{"formula": "monoclinic Na4B2O5", "sg": "C2/c, monoclinic", "xc": "r2SCAN", "volumetric mass density [g cm⁻³]": 2.63, "cohesive energy [eV per atom]": 5.01}
{"formula": "hexagonal titanium nitride Ti3N4", "sg": "P6_3/m, hexagonal", "xc": "r2SCAN", "enthalpy of formation [eV per atom]": -1.52}
{"formula": "orthorhombic intermetallic CaZnAl2", "sg": "Cmcm, orthorhombic", "xc": "r2SCAN", "net magnetic moment μ [μ_B/atom]": 0.00}
{"formula": "monoclinic Rb2Si3B2O10", "sg": "Cc, monoclinic", "case": "F on the O site", "xc": "r2SCAN, against HSE06's band edges", "dopant donor level below the CBM [eV]": 0.86, "acceptor transition level relative to the valence band maximum [eV]": 5.85, "ionisation energy of the defect's deepest level with respect to the closer band edge [eV]": 0.86}
{"formula": "orthorhombic niobium rhodium antimonide NbRhSb", "sg": "Pnma, orthorhombic", "case": "(100) surface plane", "xc": "r2SCAN+rVV10", "surface energy [J/m²]": 1.41}
{"formula": "diamond NV⁻ (cap Si, back Si, ε = (0, 0, −1)%, [¹³C] = 1%, [²⁹Si] = 10%)", "xc": "r2SCAN hyperfine tensors in a cluster-correlation expansion (single nuclei)", "FID time T2* [µs]": 1.19}
{"formula": "orthorhombic zirconium phosphide ZrP2", "sg": "Pnma, orthorhombic", "case": "(102) surface plane", "xc": "r2SCAN+rVV10", "work function [eV]": 4.54}
{"formula": "β-GaSe", "xc": "r2SCAN+rVV10", "exfoliation energy per unit area [meV/Å^2]": 15.0, "exfoliation energy excluding the vdW contribution [meV/Å^2]": 2.7}
{"formula": "rhombohedral sodium tantalum oxide NaTaO3", "sg": "R3c, rhombohedral", "xc": "r2SCAN", "enthalpy of formation [eV per atom]": -2.91, "measured": "NaTaO3 (orthorhombic perovskite, Pnma): formation enthalpy = -1378 kJ/mol (powder, 298 K, oxide melt solution calorimetry with thermochemical cycle)"}
{"formula": "tetragonal potassium aluminum silicide KAlSi", "sg": "P4/nmm, tetragonal", "case": "(001) surface plane", "xc": "r2SCAN", "work function [eV]": 1.46}
{"formula": "tetragonal BiAsO4", "sg": "I4_1/a, tetragonal", "xc": "r2SCAN+D4", "volume [Å³ per atom]": 12.6, "measured": "volume = 12.58 Å³/atom (diffraction)"}
{"formula": "orthorhombic yttrium zirconium silicide YZr4Si3", "sg": "Cmcm, orthorhombic", "xc": "r2SCAN", "volumetric mass density [g cm⁻³]": 5.53, "cohesive energy [eV per atom]": 5.94, "D(E_F) [per eV per atom]": 0.423}